DFT (LDA) predicts that Si6C5Ge (space group P3m1, #156) (remark: doubtful: it includes the strain energy of another functional's geometry) has a formation energy per atom of -0.1 eV/atom.
rSCAN predicts that La2ScAlO6 (space group I4/m, #87) has a directionally averaged hole effective mass (harmonic mean) of 1.001 m₀.
PET-MAD-S 1.6 (machine-learned potential) gives TiWTe8 (space group P422) a bulk elastic modulus of 28 GPa.
DFT-PBE predicts that Hf2NbO6 (space group P-3m1) (-2.4% uniaxial strain along [0001]) has a V/N of 11 Å³/atom.
DFT-r2SCAN gives Ag2Cu3InSn2 (space group Pm, #6) (+3% [001]/[010] shear strain) a nearest-neighbor distance averaged over all atoms of 2.641 angstrom, a minimum distance from In to its nearest neighbors of 2.746 angstrom and a longest In bond length in the first coordination shell of 2.970 angstrom.
When CdSb (Pbca) is measured, the formation enthalpy is -15.1 kJ/mol (298 K). PET-OMat-S (machine-learned potential) predicts that CdSb (space group P6_3mc, #186) has a formation energy per atom of 0.2 eV/atom.
DFT (LDA) predicts that Pb2HfNbO6 (space group P4/mmm) has an a-axis length of 4.043 angstrom, a unit cell dimension c of 8.100 angstrom, a density of 9.805 g/cm3, a nearest-neighbor distance averaged over all atoms of 2.178 angstrom, a minimum distance from Hf to its nearest neighbors of 2.021 angstrom and a longest Hf bond length in the first coordination shell of 2.056 angstrom.
In the lab, unstrained Ba2YTaO6 (Fm-3m) shows a band gap of 4.6 eV (powder, diffuse reflectance). HSE06@PBE predicts that Ba2YTaO6 (space group P4/mmm) (+2% uniaxial strain along [110]) has a computed band-gap energy of 4.3 eV.